{"compound": "CdZnSnO4", "space_group": "Pmc21", "system": "at 4 GPa", "method": "HSE06", "calculated bandgap [eV]": 2.30}
{"compound": "Bi2Al2Au", "space_group": "C2/c", "system": "uniaxial strain ∥ [001]: -0.5%", "method": "PBE", "near-Fermi-level density of states (DOS, window half-width ≈ 0.2 eV) [states/eV per atom]": 0.341}
{"compound": "NbVO4", "space_group": "I41md", "method": "PBEsol", "near-Fermi-level density of states (DOS, window half-width ≈ 0.4 eV) [states/eV per atom]": 0.407, "spin polarization near E_F [%]": 76.52, "maximum spin magnetic moment on a single atom [μ_B]": 1.621}
{"compound": "SnTiSr2O6", "space_group": "P4mm", "method": "r²SCANh", "calculated minimum direct band gap [eV]": 4.665}
{"compound": "Cd2SeSO8", "space_group": "Amm2", "method": "PBEsol", "calculated minimum direct band gap [eV]": 2.454}
{"compound": "ordered AlAs0.5Sb0.5", "space_group": "P3m1", "method": "PBE", "volume per atom [Å^3/atom]": 26.8}
{"compound": "HoN", "space_group": "Fm-3m", "method": "PBE", "total magnetic moment per atom [μB/atom]": 2.00, "experimental value": "saturation moment per atom = 4.6 μB (0 K)"}
{"compound": "Si7C3", "space_group": "Imm2", "method": "GFN1-xTB (tight binding)", "volume per atom [Å^3/atom]": 15.4}
{"compound": "HfSiC2", "space_group": "R3m", "method": "SCAN", "remark": "doubtful", "hole effective mass m_h* harmonically averaged over directions [mₑ]": 1.100}
{"compound": "Ta2ScLuO8", "space_group": "P2", "method": "SevenNet-0 (machine-learned potential)", "bulk modulus [GPa]": 155}
{"compound": "AlInPAs", "space_group": "R3m", "system": "under +2.25% shear between [1-100] and [0001]", "method": "HSE06+D3(BJ)", "calculated bandgap [eV]": 1.38}
{"compound": "GaY2N3", "space_group": "I4/mmm", "system": "fixed Y2InN3 cell", "method": "PBEsol", "C33 [GPa]": 168.2, "C44 [GPa]": 102.0}
{"compound": "HfPt3SSe7", "space_group": "Pm", "method": "PBE+D3(BJ)", "volume per atom [Å^3/atom]": 21.2}
{"compound": "Al2GaB3N6", "space_group": "P3m1", "system": "P = 2 GPa", "method": "r²SCAN+rVV10", "a [Å]": 2.788, "unit cell dimension c [Å]": 14.43, "density [g/cm³]": 4.105, "average distance from each atom to its closest neighbor [Å]": 1.718, "min. N–1NN distance [Å]": 1.572, "distance from N to its farthest first-shell neighbor [Å]": 1.940}
{"compound": "anatase titania", "system": "P = 4 GPa", "method": "PET-OMAD-S (machine-learned potential)", "volume per atom [Å^3/atom]": 11.1, "experimental value": "TiO2 (I41/amd) at ambient pressure: volume = 11.17 Å³/atom (diffraction)"}
{"compound": "TaHfO4", "space_group": "R-3m", "method": "PBE", "volume per atom [Å^3/atom]": 10.7}
{"compound": "CoCl2 (cobalt dichloride)", "system": "2D sheet, +0.75% uniaxial strain along the shortest lattice vector", "method": "HSE03", "maximum spin magnetic moment on a single atom [μ_B]": 2.651}
{"compound": "stishovite (silicon dioxide)", "method": "LDA", "volume per atom [Å^3/atom]": 7.7, "experimental value": "volume = 7.79 Å³/atom (diffraction)"}
{"compound": "Zr2YKO6", "space_group": "Amm2", "method": "PBEsol", "volume per atom [Å^3/atom]": 14.0}
{"compound": "AlIn2Sb3", "space_group": "P-3m1", "method": "PBE", "heat of formation [eV atom⁻¹]": 0.03}
{"compound": "Ge2WCrTe6", "system": "2D sheet, both in-plane lattice constants changed by +4.8%", "method": "PBEsol", "remark": "doubtful", "total magnetic moment per atom [μB/atom]": 0.56}
{"compound": "SnAgCu2", "space_group": "Fm-3m", "system": "+2.25% biaxial (001) strain at constant perpendicular cell length", "method": "WC", "near-Fermi-level density of states (DOS, window half-width ≈ 0.2 eV) [states/eV per atom]": 0.221, "mean carrier speed at the Fermi energy [10⁵ m/s]": 12.00, "strain energy E_s [meV per atom]": 11.33, "direction-averaged in-plane stress σ_ip (positive for tension) [GPa]": 4.881}
{"compound": "GeTaCSn", "space_group": "P3m1", "method": "PBEsol", "a [Å]": 3.273, "unit cell dimension c [Å]": 15.87, "density [g/cm³]": 8.668, "average distance from each atom to its closest neighbor [Å]": 2.316}
{"compound": "In3AlP2As2", "space_group": "Cm", "system": "-2% biaxial strain in the (001) plane", "method": "HSE06@PBE", "calculated minimum direct band gap [eV]": 1.404}
{"compound": "Cu2InGaS4", "space_group": "I-4", "system": "-1% biaxial strain in the (001) plane", "method": "r2SCAN", "calculated bandgap [eV]": 0.67}
{"compound": "Ta3CN2", "space_group": "Imm2", "method": "PBE", "near-Fermi-level density of states (DOS, window half-width ≈ 0.4 eV) [states/eV per atom]": 0.230}
{"compound": "NiPtS2", "space_group": "Pmmm", "system": "(001) biaxial strain, ε = -3%", "method": "PBEsol", "near-Fermi-level density of states (DOS, window half-width ≈ 0.2 eV) [states/eV per atom]": 0.221, "strain energy E_s [meV per atom]": 15.29, "direction-averaged in-plane stress σ_ip (positive for tension) [GPa]": -4.784}
{"compound": "AlB5N6", "space_group": "P-62m", "system": "uniaxial strain ∥ [1-100]: +1.5%", "method": "r²SCAN+D3(BJ)", "hole effective mass m_h* harmonically averaged over directions [mₑ]": 1.068, "strain energy E_s [meV per atom]": 4.392, "longitudinal stress in uniaxial tension (+) or compression (−) [GPa]": 10.06}
{"compound": "V3Ti3C4", "space_group": "P3m1", "method": "LDA", "remark": "doubtful", "total magnetic moment per atom [μB/atom]": 0.14}
{"compound": "Zr2SrBaO6", "space_group": "Cmcm", "method": "HSE06@PBE", "calculated bandgap [eV]": 5.27}
{"compound": "Zn2Hg2S3Te", "space_group": "P3m1", "system": "under +6.75% shear between [1-100] and [0001]", "method": "r2SCAN", "strain energy E_s [meV per atom]": 5.466, "shear component of the stress tensor [GPa]": 1.083}
{"compound": "Nb5CN4", "space_group": "R-3m", "system": "P = 6 GPa", "method": "LDA", "near-Fermi-level density of states (DOS, window half-width ≈ 0.2 eV) [states/eV per atom]": 0.419}